{"formula": "indium gallium phosphide (In2GaP3)", "sg": "No. 156", "case": "(11-20) facet, 6.1 Å film", "xc": "optB88-vdW", "remark": "doubtful: it includes the strain energy of another functional's geometry", "E_surf [J/m^2]": 0.8}
{"formula": "alpha-cristobalite silica", "case": "(0 0 1) facet, 15.8 Å film", "xc": "DFT (r2SCAN)", "electron affinity χ [eV]": 3.9, "observed": "SiO2 (amorphous): electron affinity 0.9 eV (300 K, approximate)"}
{"formula": "CdI2-type manganese(II) iodide", "case": "2D slab, 2 layers", "xc": "DFT (LDA)", "remark": "not the ground state", "valence band maximum below the vacuum level [eV]": 5.5}
{"formula": "Pd", "sg": "Fm-3m", "case": "(001) surface, 9.7 Å film", "xc": "DFT-PBEsol", "density of states N(E) averaged over approximately E_F ± 0.2 eV [states/eV per atom]": 2.090}
{"formula": "CdHgZnS3", "sg": "P3m1", "case": "Cu substituting for Zn, under +2% of biaxial strain in the (0001) plane (on the ordered crystal's own axes), 1 in 4", "xc": "optB88-vdW", "substitution energy E_sub [eV]": 1.8}
{"formula": "Li", "sg": "P-3m1", "case": "Sc substituting for Li, 1 in 72", "xc": "DFT-PBE", "density of states N(E) averaged over approximately E_F ± 0.4 eV [states/eV per atom]": 0.503}
{"formula": "Si5Ge3Sn2", "sg": "No. 160", "xc": "optB88-vdW", "remark": "doubtful: it includes the strain energy of another functional's geometry", "heat of formation [eV/atom]": 0.1}
{"formula": "Ca3BN3", "sg": "No. 123", "xc": "DFT-PBE", "atomic volume [Å^3/atom]": 15, "observed": "volume 14.78 Å³/atom (diffraction)"}
{"formula": "InAl3O6", "sg": "R3", "case": "neutral In vacancy, 40-atom cell, from the pure elements", "xc": "PET-OMat-S+D3(BJ) (machine-learned potential)", "ΔE_f [eV]": 7.7}
{"formula": "intermetallic Fe3Sn", "sg": "No. 225", "case": "(1 1 0) facet, 8.4 Å film", "xc": "DFT (r2SCAN)", "work function Φ [eV]": 4.6}
{"formula": "sodium lanthanum titanate", "sg": "No. 121", "case": "Nb_Ti, 25% Nb", "xc": "DFT-PBEsol", "remark": "doubtful", "net μ_spin per cell [Bohr magnetons]": 0.228, "max. atomic spin moment m_s [Bohr magnetons]": 0.053}
{"formula": "Zn4SeS3", "sg": "No. 215", "case": "Se_S^×, 32-atom cell, from the pure elements", "xc": "DFT-PBEsol", "ΔE_f [eV]": 0.3}
{"formula": "intermetallic FeCo4", "sg": "No. 12", "case": "(0 0 1) facet, 15.8 Å film", "xc": "DFT-PBEsol", "work function Φ [eV]": 4.7}
{"formula": "SnSiO4", "sg": "No. 20", "case": "(1 1 0) facet, 15.3 Å film", "xc": "DFT (r2SCAN)", "valence band maximum below the vacuum level [eV]": 8.7}
{"formula": "millerite (NiS)", "sg": "R3m", "xc": "DFT-PBEsol", "density of states N(E) averaged over approximately E_F ± 0.2 eV [states/eV per atom]": 0.470}
{"formula": "nickel phosphorus trisulfide", "sg": "No. 12", "case": "2D slab, 1 layer", "xc": "MACE-MPA-0 (machine-learned potential)", "remark": "not the ground state; doubtful: it includes the strain energy of another functional's geometry", "heat of formation [eV/atom]": -0.2}
{"formula": "GaAlSbAs", "sg": "R3m", "case": "Se substituting for Sb, 1 in 7", "xc": "DFT (r2SCAN)", "unit cell dimension a [Å]": 4.150, "c [Å]": 20.62, "mean dopant–neighbour distance over the 4 closest atoms [Å]": 2.564, "relative change in mean atomic volume [%]": -0.809}
{"formula": "orthorhombic perovskite lanthanum scandate", "case": "(0 0 1) facet, 5.6 Å film", "xc": "DFT-PBE", "valence band maximum below the vacuum level [eV]": 5.3}
{"formula": "magnesium fluoride", "sg": "No. 152", "case": "O_F, 16.7% O", "xc": "DFT-PBEsol", "computed largest spacing between adjacent energy levels near the Fermi level [eV]": 3.951, "computed energy gap between occupied and unoccupied states [eV]": 0.657, "observed": "undoped MgF2 (P42/mnm): band gap 12.0 eV"}
{"formula": "nickel disilicide", "sg": "No. 225", "case": "(1 1 0) facet, 9.6 Å film", "xc": "DFT-PBE", "work function Φ [eV]": 4.8, "observed": "NiSi2 (Fm-3m): work function 5.03 eV"}
{"formula": "phosphorus", "case": "Zn_P in a sheet, 1 in 32", "xc": "DFT (r2SCAN)", "net μ_spin per cell [Bohr magnetons]": 1, "max. atomic spin moment m_s [Bohr magnetons]": 0.093}
{"formula": "ScInO3", "sg": "R-3", "xc": "DFT (LDA)", "average electron effective mass [m_e]": 0.44}
{"formula": "BiCrS2Br2", "sg": "Pmm2", "case": "sheet, 1 layer", "xc": "vdW-DF2", "remark": "doubtful", "work function Φ [eV]": 6.4}
{"formula": "gallium aluminum arsenide (Ga4Al3As7)", "sg": "No. 8", "case": "v_Al^× (site 1 of 3), 42-atom cell", "xc": "DFT (r2SCAN)", "remark": "doubtful", "net μ_spin per cell [Bohr magnetons]": 0.184, "max. atomic spin moment m_s [Bohr magnetons]": 0.048}